MgBiSbF8 (Cm) was studied in PET-MAD-S 1.6+D3(BJ) (machine-learned potential), where its cell volume per atom equals 13.9 Å^3/atom.
Within MS-PBEl, Mg2CdZn2Te5 (magnesium cadmium zinc telluride) (I-4m2) is found to have an electron effective mass m* of 0.14 mₑ.
Ba2HfS4 (I4/mmm) (-2.25% biaxial strain in the (001) plane, other dimensions held) was studied in LDA, where its E(ε) − E(0) equals 15.77 meV per atom and its average in-plane stress (tensile positive) equals -4.521 GPa.
In4N2PAs (I-4) was studied in PET-OMAD-S (machine-learned potential), where its cell volume per atom equals 20.4 Å^3/atom.
Within BLYP, MgSc2Zn (Fm-3m) is found to have a near-Fermi-level density of states (DOS, window half-width ≈ 0.2 eV) of 1.143 states/eV per atom, a mean magnitude of the group velocity on the Fermi surface of 2.354 10⁵ m/s, a modulus of rigidity (Hill average) of 28.63 GPa, a Young's modulus E in the Hill approximation of 73.28 GPa, an elastic modulus C11 of 72.37 GPa and an elastic modulus C12 of 46.94 GPa.
BaScSe2 (barium scandium selenide) (R-3m) was studied in vdW-DF3-opt2, where its near-Fermi-level density of states (DOS, window half-width ≈ 0.2 eV) equals 0.509 states/eV per atom and its mean magnitude of the group velocity on the Fermi surface equals 4.695 10⁵ m/s.
ZnGa2SiAs4 (I-42m) (-1% (100) biaxial strain) was studied in PBEsol, where its frequency of the lowest Γ-point optical mode (negative values denote imaginary frequencies) equals 71.30 cm-1.
intermetallic BaAu2Sn2 (I4/mmm) was studied in MACE-MPA-0 (machine-learned potential), where its cell volume per atom equals 27.5 Å^3/atom. Experiment gives BaAu2Sn2 (P4/nmm) a volume of 25.76 Å³/atom (273 K, diffraction).